First-principles data

Crystal & Space group & System & Functional & Remark & Result & lab value \\
\hline
NaAl2BiO6 & R3, #146 & lattice parameters set to NaTi2BiO6 values & r²SCAN & without LO-TO splitting & highest-frequency Γ mode without LO–TO splitting 636 cm⁻¹ & - \\
CrCu3 & Pm-3m, #221 & - & WC & not the ground state; doubtful: it includes the strain energy of another functional's geometry & heat of formation 0.25 eV/atom & - \\
Ca2SnS4 & Pbam & - & GAM & - & cell volume per atom 23.6 Å3/atom & - \\
Sc8Se7S5 & C2, #5 & - & LDA & - & computed E_gap 0.43 eV & - \\
AgSbSn & I4mm, #107 & - & PBEsol & - & heat of formation 0.07 eV/atom & - \\
wurtsalt ZnZrN2 & - & P = 10 GPa & GLLB-SC & - & computed E_gap 3.87 eV & - \\
NaSbS3 & Cmc2_1, #36 & - & rVV10 & - & electronic density of states near the Fermi level (within about 0.2 eV) 0.300 states/eV per atom & - \\
MgTe & P4_2/mnm, #136 & P = 1.5 GPa & r²SCAN & - & cell volume per atom 33.7 Å3/atom & MgTe (P63mc) at ambient pressure: volume 33.00 Å³/atom (diffraction) \\
WSTe & R3m, #160 & +1% equibiaxial strain in (0001) & r²SCAN+D3(BJ) & - & cell volume per atom 21.9 Å3/atom & - \\
RbScO2 & P6_3/mmc, #194 & -2% [1-100] uniaxial strain & CAM-B3LYP & - & cell volume per atom 14.5 Å3/atom & unstrained RbScO2 (P63/mmc): volume 14.63 Å³/atom (diffraction) \\
BaSrCdF6 & Imm2, #44 & - & GAM & doubtful: it includes the strain energy of another functional's geometry & heat of formation -3.35 eV/atom & - \\
CsAuCdSe2 & Cmme, #67 & - & r²SCAN & - & mean high-frequency relative permittivity 5.116; orientationally averaged refractive index in the long-wavelength limit 2.262 & - \\